First-principles data

* TaGe (P63/mmc, hexagonal): DFT-PBEsol (remark: without LO-TO splitting) top zone-centre optical mode 302 cm-1
* rocksalt PbSe (Fm-3m, cubic), +1.5% uniaxial deformation along [001]: HSE06@PBE calculated energy gap 0.57 eV [lab value: unstrained PbSe (Fm-3m): band gap 0.28 eV (300 K)]
* layered LiCoO2 (R-3m): DFT-PBEsol lowest optical phonon frequency at Γ (imaginary shown as negative) 246.9 cm-1, lattice thermal conductivity at 300 K, averaged over x, y and z 29.13 W/(m·K), 300 K lattice thermal conductivity (LTC) transverse to the c axis 39.75 W/(m·K), c-axis lattice thermal conductivity at 300 K 7.874 W/(m·K), lattice thermal conductivity (κ_xx + κ_yy + κ_zz)/3 at 300 K with one isotope per element 29.64 W/(m·K) [lab value: thermal conductivity 4 W/(m K) (polycrystal, 280 K, steady-state)]
* VTa2CN2 (P3m1, trigonal): SevenNet-0 (machine-learned potential) lowest optical phonon frequency at Γ (imaginary shown as negative) 70.01 cm-1